Task: estimate the derived from perturbation theory for the dielectric response (r²SCAN) result for lambda-tantalum pentoxide (space group Pbam).
Answer: largest principal refractive index 2.49 and maximum principal-axis Born charge Z* for Ta 9.05 e

Q: What does r²SCAN give for tetragonal Fe<sub>2</sub>Ge<sub>2</sub>RuTc<sub>3</sub> (space group P-4m2)?
A: The largest atom-resolved magnetic moment is 2.86 μ_B, the saturation magnetization is 0.61 T, the Fermi-level spin polarization magnitude is 52 % and the energy of the lowest non-ferromagnetic order relative to the ferromagnetic state is 23 meV per magnetic atom.

Q: What does r²SCAN+rVV10 give for monoclinic CsTa3Te3 (space group No. 11)?
A: The bulk modulus B is 29 GPa, the modulus of rigidity (G) is 16 GPa and the E is 40 GPa.

Task: estimate the r²SCAN result for monoclinic AlBe<sub>3</sub>LiS<sub>5</sub> (space group P2<sub>1</sub>).
Answer: optical dielectric constant 4.63, wavenumber of the lowest optical phonon at the Γ point 124 cm^-1, highest zone-centre vibrational frequency including the LO shift 645 cm^-1 and mean wavenumber of the polar vibrational modes 459 cm^-1

Task: estimate the r²SCAN result for La2C2I (space group C2/c).
Answer: total magnetic moment per atom 0.0 μB per atom

Task: estimate the r²SCAN result for monoclinic Hg<sub>2</sub>LuNaO<sub>4</sub> (space group C2/m).
Answer: theoretical E<sub>g</sub> 2.4 eV

Q: What does r²SCAN give for tetragonal Cd<sub>2</sub>La<sub>5</sub>Sr (space group P4/mmm)?
A: The mass density is 6.06 g/cm³ and the cohesive energy is 3.13 eV/atom.

Task: estimate the r²SCAN result for tetragonal BaBiCuSb (space group I4/mmm).
Answer: volume per atom 30 Å³ per atom

Task: estimate the time-dependent LDA result for rhombohedral Cl<sub>6</sub>LiP (space group R-3).
Answer: energy of the dominant peak in the electron energy-loss spectrum from time-dependent DFT 22.5 eV

Q: What does r²SCAN give for orthorhombic FLaO<sub>3</sub>Ti (space group Pnma)?
A: The volume per atom is 13 Å³ per atom.

Task: estimate the r²SCAN result for tetragonal bismuth oxychloride (space group P4/nmm).
Answer: volume per atom 19 Å³ per atom
When it is measured, the volume is 18.59 Å³/atom (diffraction).

Q: What does HSE06 give for rhombohedral Ac<sub>2</sub>CsCuS<sub>3</sub>Se (space group R3m)?
A: The theoretical smallest direct gap is 2.58 eV.

Q: What does r²SCAN+rVV10 give for triclinic BBeH<sub>2</sub>O<sub>5</sub>Sb (space group P1)?
A: The total magnetic moment per atom is 0.0 μB per atom.

Q: What does r²SCAN+rVV10 give for hexagonal Au<sub>2</sub>K<sub>3</sub>Tl<sub>3</sub> (space group P-62m)?
A: The volume per atom is 32 Å³ per atom.

Task: estimate the r²SCAN+rVV10 result for orthorhombic AuClTe<sub>2</sub> (space group Cmcm).
Answer: mass density 7.48 g/cm³, signed distance to the hull of all other phases (positive above) 46 meV per atom and cohesive energy 2.84 eV/atom

Q: What does r²SCAN+rVV10 with independent particles and G0W0's gap give for HfGeAs2Te6 (space group Cm) (gap: G0W0, wavelength: 1064, thickness: 500)?
A: The spread of the absorption onset energy E<sub>onset</sub> between polarisations is 0.40 eV, the theoretical maximum solar cell efficiency for a film 500 nm thick is 16.3 % and the ε<sub>∞</sub> (IPA) is 18.12.

Task: estimate the r²SCAN result for monoclinic Na<sub>2</sub>HfF<sub>6</sub> (sodium hexafluorohafnate) (space group C2/c).
Answer: total magnetic moment per atom 0.0 μB per atom

Task: estimate the HSE06 result for monoclinic B<sub>3</sub>HgLiO<sub>6</sub> (space group C2/m).
Answer: volume per atom 14 Å³ per atom

Task: estimate the r²SCAN result for orthorhombic BaCaNb<sub>4</sub>O<sub>8</sub> (space group Pma2).
Answer: E<sub>f</sub> -2.9 eV/atom

Q: What does r²SCAN+rVV10 give for rhombohedral Tl<sub>2</sub>O (thallium(I) oxide) (space group R-3m)?
A: The total magnetic moment per atom is 0.0 μB per atom.

Q: What does r²SCAN give for orthorhombic AsRhTi (space group Pnma)?
A: The localised surface plasmon Q factor (−ε<sub>1</sub>/ε<sub>2</sub>) for 800 nm light is 0.00, the spectral reflectance at 800 nm is 58 % and the light transmittance τ<sub>v</sub> of a layer of thickness 10 nm under daylight illumination is 19 %.

Q: What does anisotropic Eliashberg theory in r²SCAN give for trigonal Ag<sub>3</sub>O (space group P-31m)?
A: The anisotropic Eliashberg T<sub>c</sub> (r2SCAN) is 0.0 K.

Task: estimate the r²SCAN result for ZrTiNi3Pt3 (space group P63/mmc).
Answer: mass density 13.22 g/cm³, signed distance to the hull of all other phases (positive above) 84 meV per atom, cohesive energy 5.88 eV/atom and total DOS at the Fermi energy 0.21 per eV per atom

Q: What does HSE06 give for Li2SnO3 (space group C2/m)?
A: The E<sub>f</sub> is -1.9 eV/atom.